PBE+D3(BJ) gives a sheet of GaInSSe [R3m] (3L) (remark: doubtful) an electron affinity of 5.33 eV.
PBEsol predicts that the (100) surface of InNi2Sb [Pmn21] (film thickness 7.6 Å) has a surface energy of 1.25 J/m².
PBEsol predicts that the (110) surface of MnTe [Fm-3m] (3.9 Å film) (remark: not the ground state) has a work function of 4.35 eV. Measurements on MnTe (P63mc) find a work function of 4.2 eV (film, UPS).
rev-vdW-DF2 gives the (110) surface of B1 HK (film thickness 15.9 Å) (remark: doubtful: it includes the strain energy of another functional's geometry) a surface energy of 0.38 J/m².
RPBE predicts that the (100) surface of In4GaAs5 [Imm2] (8.6 Å film) has an ionization potential of 4.84 eV.
PBE gives substitutional B on the C site in CSZr2 MAX phase [P63/mmc] (1 in every 8 substituted) a density of states within about 0.4 eV of the Fermi level of 0.216 states/eV per atom.
PBE+D3(BJ) gives the (11-20) surface of AlAsGaSb [R3m] (film thickness 8.3 Å) (remark: doubtful: it includes the strain energy of another functional's geometry) a surface energy of 0.73 J/m².
PET-OMat-S (machine-learned potential) gives CoAl [C2/m] a volume of 12.0 Å³ per atom.
r²SCAN predicts that a neutral vacant Sn site (site 1 of 3) in Au5CuSn6 [P-3m1] (calculated in a cell of 36 atoms) has a density of states within about 0.4 eV of the Fermi level of 0.347 states/eV per atom.
PBEsol predicts that a neutral Si antisite on the C site in CGeSi2 [R3m] (calculated in a cell of 28 atoms) has a density of states within about 0.4 eV of the Fermi level of 0.264 states/eV per atom.
HSE06@PBE gives the (010) surface of AlAs2Ga [Cm] (film thickness 11.9 Å) an ionization potential of 5.58 eV.
PBE gives the (0001) surface of O3Y2 [R-3c] (film thickness 14.9 Å) a theoretical band gap of 2.21 eV. Measurements on bulk O3Y2 (cubic, Ia-3) find a band gap of 5.6 eV.
r²SCAN predicts that the (010) surface of TiMoP2 [Imm2] (4.9 Å film) has a surface energy of 2.59 J/m².
PBEsol gives Sb2Sc2SeTe5 [Cm] a volume of 27.0 Å³ per atom.
HSE06 predicts that Nb substituting for W in a sheet of Cu2WP2Cl2 (1 in 4) (remark: doubtful) has an electron affinity of 3.95 eV.
LDA predicts that a sheet of WS2 [P63/mmc] (4 layers) has a cleavage energy of 0.20 J/m².